Compound & Space group & System & experiment & Method & Remark & Volume per atom [Å3/atom] \\
\hline
GeAs$_2$S$_2$Te$_2$ & R3m & - & - & rev-vdW-DF2 & - & 24 \\
IGZO (InGaZnO$_4$) & R3m & - & - & PET-OMat-S (machine-learned potential) & - & 12 \\
CdZnP$_2$S$_6$ & C2 & +2% biaxial strain parallel to (001) & - & PBE+D3(BJ) & - & 21 \\
NbMoTiVO$_8$ & Cm & - & - & MACE-MPA-0 (machine-learned potential) & - & 13 \\
SnSi$_4$C$_5$ & R3m & at p = 12 GPa & - & GFN1-xTB (tight binding) & - & 11 \\
Ta$_4$FeTe$_4$Se$_4$ & F$\bar{4}$3m & - & - & PBE & not the ground state & 25 \\
CoFe & P$\bar{6}$m2 & - & CoFe (Pm-3m): volume = 11.66 Å³/atom (diffraction) & EAM (force field) & - & 11 \\
ScSi$_2$TaO$_8$ & I$\bar{4}$m2 & +0.75% biaxial strain parallel to (110) & - & PBEsol & - & 10 \\
Mg$_4$GeSiO$_8$ & F$\bar{4}$3m & - & - & SCAN & - & 10 \\
Ga5InN6 & P3m1 & -0.5% biaxial strain in the (0001) plane & - & r2SCAN & - & 12 \\
Co$_4$TiAl$_3$ & Im$\bar{3}$m & - & - & PBE & - & 12 \\
HfVMn & Imma & - & - & PET-OMat-S (machine-learned potential) & - & 15 \\
NbMoN$_2$ & Pmm2 & -2.4% biaxial strain parallel to (001) & - & PET-OMat-S (machine-learned potential) & - & 10 \\
Mg$_2$Zn$_3$O$_5$ & R3m & at p = 4.5 GPa & - & LDA & - & 11 \\
TiNb2MoN4 & P3m1 & -0.5% biaxial strain in the (11-20) plane & - & PET-MAD-S 1.6 (machine-learned potential) & - & 10 \\
Ru & Fm-3m & - & Ru (P63/mmc): volume = 13.57 Å³/atom (diffraction) & PBE & - & 14 \\